First-principles data

With AM05, we obtain for H-type La2Si2O7 (P-1) (+0.8% uniaxial strain along [010]) a calculated smallest direct gap of 4.776 eV.
Calculations on Sr2SeI2 (R-3m, rhombohedral) (on the lattice of Sr2TeI2) with BEEF-vdW yield a bulk modulus of 7 GPa.
With DFT-r2SCAN, we obtain for Au2GaSn2 (Cmc21) (+2.4% uniaxial strain along [010]) a calculated band gap of 0.00 eV.
Calculations on Al2RuCu (P4/mmm, tetragonal) with PET-OMat-S (machine-learned potential) yield a formation energy of -0.45 eV/atom.
With PET-OMAD-S (machine-learned potential), we obtain for Cd2Ga2Sn3 (C2/c) (P-1 order with 75% unlike pairs) a volume of 23.5 Å³/atom.
With DFT-PBEsol, we obtain for TiS (I41md, tetragonal) a shear modulus (Hill average) of 113.2 GPa, a Young's modulus (Hill average) of 274.7 GPa, an elastic constant C11 of 307.2 GPa, an elastic constant C12 of 104.4 GPa, an elastic constant C13 of 90.08 GPa and an elastic constant C33 of 261.9 GPa.
With DFT-HSE06, we obtain for NbCa2N3 (C2/c, monoclinic) (-1% biaxial strain in the (010) plane) a calculated band gap of 3.30 eV.
With mBEEF, we obtain for ZnHg2PbTe4 (R3m, rhombohedral) (remark: doubtful: it includes the strain energy of another functional's geometry) a formation energy of -0.29 eV/atom.
With DFT-PBEsol, we obtain for CoB (Pnma) (+3% shear strain between [100] and [010]) (remark: doubtful: the average over energy may be far from the value at the Fermi level itself, and can even change the other way) a density of states within about 0.2 eV of the Fermi level of 0.189 states/eV per atom.
Calculations on TaBiSr2O6 (Amm2, orthorhombic) with MACE-MPA-0+D3(BJ) (machine-learned potential) (remark: doubtful: it relaxed to a cell whose proportions differ from the given one's by over 8%) yield a formation energy of -2.61 eV/atom.
Calculations on AgLa5Se8 (I-4, tetragonal) with mBJ yield a hole mass (harmonic mean over directions) of 1.222 m_e.
With mBEEF, we obtain for Pb2Sn4STe5 (P3m1, trigonal) (-3% uniaxial strain along [11-20]) an energy relative to the unstrained cell of 0.813 meV/atom and a uniaxial stress, positive in tension of -1.448 GPa.
With LDA+SOC, we obtain for Mo2WAl (P4/mmm) a density of states within about 0.2 eV of the Fermi level of 0.920 states/eV per atom and a mean Fermi velocity of 3.144 10⁵ m/s.
Calculations on VTiTa2O8 (Cmmm, orthorhombic) with PET-OMat-S (machine-learned potential) yield a lowest optical phonon at the zone centre (negative if imaginary) of 44.41 cm⁻¹.
Calculations on ordered In0.8Ga0.2N (I-4m2, tetragonal) with OFR2 yield a volume of 14.7 Å³/atom.
With SevenNet-0 (machine-learned potential), we obtain for Ga5InN3As3 (Pmm2, orthorhombic) a shear modulus (Hill average) of 23.70 GPa, a Young's modulus (Hill average) of 62.61 GPa, a Poisson's ratio (Hill average) of 0.321, a Vickers hardness (empirical estimate) of 3.578 GPa, a longitudinal speed of sound in a polycrystal of 4.040 km/s and a transverse speed of sound in a polycrystal of 2.074 km/s.
Calculations on Fe4Ni3Co (R3m, rhombohedral) with MACE-MPA-0 (machine-learned potential) yield a shear modulus (Hill average) of 46.03 GPa, a Young's modulus (Hill average) of 125.9 GPa, an elastic constant C11 of 257.4 GPa, an elastic constant C12 of 113.7 GPa, an elastic constant C13 of 94.63 GPa and an elastic constant C33 of 304.3 GPa.
Calculations on Ag2LiPSe4 (I-4, tetragonal) with PET-MAD-S 1.6 (machine-learned potential) yield a shear modulus (Hill average) of 12.81 GPa, a Young's modulus (Hill average) of 34.83 GPa, an elastic constant C11 of 55.98 GPa, an elastic constant C12 of 38.46 GPa, an elastic constant C13 of 34.46 GPa and an elastic constant C33 of 47.46 GPa.
Experiment gives unstrained V3Ir (Pm-3n) a volume of 13.70 Å³/atom (diffraction). With DFT-PBEsol, we obtain for A15 V3Ir (Pm-3n) (+1.2% biaxial strain in the (110) plane) a volume of 13.5 Å³/atom.
With DFT-r2SCAN, we obtain for HfCrN (P4/nmm) a density of states within about 0.2 eV of the Fermi level of 0.491 states/eV per atom, an elastic constant C11 of 520.7 GPa, an elastic constant C12 of 183.6 GPa, an elastic constant C13 of 140.3 GPa and an elastic constant C33 of 434.4 GPa.
With DFT-PBEsol, we obtain for Ru7Pb3 (C2/m) a volume of 16.1 Å³/atom.
Calculations on Pt3CuSn6 (R-3m) with PET-OMat-S (machine-learned potential) yield an elastic constant C44 of 27.49 GPa, a Poisson's ratio (Hill average) of 0.371, a longitudinal speed of sound in a polycrystal of 3.436 km/s, a transverse speed of sound in a polycrystal of 1.555 km/s and an elastic Debye temperature of 186.0 K.
Calculations on Pb2RuTaO6 (P4/mmm) with LDA (VWN) yield a net magnetic moment of 0.04 μB/atom.
Experimentally, SnSSe (alloy, P-3m1) has a band gap of 1.59 eV (nanostructure, diffuse reflectance). With r2SCANh, we obtain for SnSSe (Pccm, orthorhombic) a calculated band gap of 2.54 eV.